Computed values

DFT-r2SCAN predicts that Ag5In (#155) has a mean atomic volume of 18 Å³/atom.
LAK gives ReSi (rhenium monosilicide) (#198) a mean atomic volume of 14 Å³/atom. As measured, it has a volume of 13.61 Å³/atom (diffraction).
DFT-r2SCAN gives AuCuHgSnS4 (#82) a mean atomic volume of 23 Å³/atom.
TM gives RbVCl6 (C2/m) a mean atomic volume of 28 Å³/atom.
PBEsol+D3 predicts that hexagonal cadmium selenide has a mean atomic volume of 28 Å³/atom. As measured, CdSe (P63mc) has a volume of 28.05 Å³/atom (diffraction).
DFT-r2SCAN gives RbCdF2Br (#99) a mean atomic volume of 24 Å³/atom.
DFT-r2SCAN gives thiogallate-type cadmium thioaluminate a mean atomic volume of 23 Å³/atom. As measured, it has a volume of 22.82 Å³/atom (diffraction).
DFT-PBEsol gives HfSn2SiO8 (Cmm2) a mean atomic volume of 11 Å³/atom.